Simulation summary

DFT-PBEsol predicts that ordered W0.5Mo0.5 (space group #65) ((001) in-plane biaxial strain of +2%, no out-of-plane cell relaxation) (remark: doubtful: the k-mesh, or the interpolation on it, may be too coarse) has a density of states within about 0.2 eV of the Fermi level of 0.551 states/eV per atom.
DFT-PBEsol predicts that iron diantimonide (space group #58) (initial space group Pnn2) (remark: doubtful) has a density of states within about 0.2 eV of the Fermi level of 0.491 states/eV per atom.
DFT (LDA) gives tetrataenite (NiFe) a density of states within about 0.2 eV of the Fermi level of 0.686 states/eV per atom, a mean Fermi velocity of 4.304 10⁵ m/s, a spin polarisation near the Fermi level of -37.09 % and a largest spin moment on one atom of 2.538 μB. As measured, Fe0.5Ni0.5 (alloy, Fm-3m) has an ordered moment of 2.6 μB (for Fe, neutron diffraction and magnetometry).
DFT-PBEsol predicts that Mn3SeTe2 (space group #44) (fixed Zn3SeTe2 cell) has a density of states within about 0.2 eV of the Fermi level of 0.731 states/eV per atom, a spin polarisation near the Fermi level of -38.09 % and a largest spin moment on one atom of 4.101 μB.
DFT-PBEsol gives Ru3Pt (space group #25) (under uniaxial strain of +1.6% in the [010] direction) a density of states within about 0.2 eV of the Fermi level of 1.091 states/eV per atom, a mean Fermi velocity of 3.903 10⁵ m/s, an energy relative to the unstrained cell of 5.192 meV/atom and a uniaxial stress, positive in tension of 7.764 GPa.
DFT-PBEsol predicts that Hf2ZrAl (space group Pmm2) (+1.6% biaxial strain in the (010) plane) has a density of states within about 0.2 eV of the Fermi level of 0.884 states/eV per atom, a mean Fermi velocity of 2.720 10⁵ m/s, an energy relative to the unstrained cell of 4.955 meV/atom and a mean in-plane stress, positive in tension of 2.538 GPa.
DFT (LDA) predicts that CoNiB2 (space group P21/m) (-2.4% uniaxial strain along [001], other dimensions held) has a density of states within about 0.2 eV of the Fermi level of 0.454 states/eV per atom.
rVV10 predicts that PtCoGeSi (space group #6) (pressurized to 7.5 GPa) has a density of states within about 0.2 eV of the Fermi level of 0.238 states/eV per atom.
DFT (LDA) predicts that TiCo2Hg (space group #225) (fixed TiCo2Sn cell) (remark: doubtful) has a density of states within about 0.2 eV of the Fermi level of 0.364 states/eV per atom.
optB88-vdW predicts that WTaGeSi3 (space group #8) has a density of states within about 0.2 eV of the Fermi level of 0.247 states/eV per atom.
DFT-r2SCAN gives CoCu (space group #221) a density of states within about 0.2 eV of the Fermi level of 0.825 states/eV per atom, a mean Fermi velocity of 3.622 10⁵ m/s, a spin polarisation near the Fermi level of -65.60 % and a largest spin moment on one atom of 1.885 μB.
LAK predicts that Au6InSn (space group #123) has a density of states within about 0.2 eV of the Fermi level of 0.333 states/eV per atom.
DFT-r2SCAN predicts that TaNbRu5Co (space group #71) (under uniaxial strain of +3% in the [100] direction) has a density of states within about 0.2 eV of the Fermi level of 1.105 states/eV per atom, an energy relative to the unstrained cell of 12.69 meV/atom and a uniaxial stress, positive in tension of 9.167 GPa.
DFT (LDA) predicts that Ti2P4Se (space group P-6m2) has a density of states within about 0.2 eV of the Fermi level of 0.615 states/eV per atom.
DFT (LDA) gives hcp cobalt (space group #194) a density of states within about 0.2 eV of the Fermi level of 0.888 states/eV per atom, a spin polarisation near the Fermi level of -56.43 % and a largest spin moment on one atom of 1.592 μB. Experiment gives Co (P63/mmc) an ordered moment of 1.71 μB (powder, for Co).
DFT-PBE gives TiNb2TaSi4 (space group Pmm2) (-2% uniaxial strain along [100]) a density of states within about 0.2 eV of the Fermi level of 0.437 states/eV per atom.
DFT-PBEsol predicts that Cu2RhPt (space group #156) has a density of states within about 0.2 eV of the Fermi level of 1.017 states/eV per atom, a spin polarisation near the Fermi level of -7.79 % and a largest spin moment on one atom of 0.327 μB.
revPBE gives ordered Ta0.5Nb0.5N (space group #25) (pressurized to 15 GPa) a density of states within about 0.2 eV of the Fermi level of 0.058 states/eV per atom.
DFT-PBEsol gives NiIn2 (space group P-3m1) a density of states within about 0.2 eV of the Fermi level of 0.601 states/eV per atom and a mean Fermi velocity of 6.011 10⁵ m/s.
DFT-PBE predicts that a 2D form of niobium diselenide has a density of states within about 0.2 eV of the Fermi level of 0.906 states/eV per atom and a mean in-plane Young's modulus of the sheet of 77.92 N/m.
DFT-PBEsol predicts that CoNi2Cu2 (space group #166) has a density of states within about 0.2 eV of the Fermi level of 0.967 states/eV per atom, a spin polarisation near the Fermi level of -64.24 % and a largest spin moment on one atom of 1.646 μB.
DFT-PBEsol predicts that ZrWSi2 (space group #47) (remark: doubtful: the k-mesh, or the interpolation on it, may be too coarse) has a density of states within about 0.2 eV of the Fermi level of 0.553 states/eV per atom.
DFT-PBEsol predicts that α-tin (space group #227) (under uniaxial strain of -1.6% in the [001] direction) has a density of states within about 0.2 eV of the Fermi level of 0.065 states/eV per atom, an energy relative to the unstrained cell of 1.267 meV/atom and a uniaxial stress, positive in tension of -0.637 GPa.
optB88-vdW predicts that AuLi3 (space group #123) (remark: doubtful) has a density of states within about 0.2 eV of the Fermi level of 0.337 states/eV per atom and a mean Fermi velocity of 8.325 10⁵ m/s.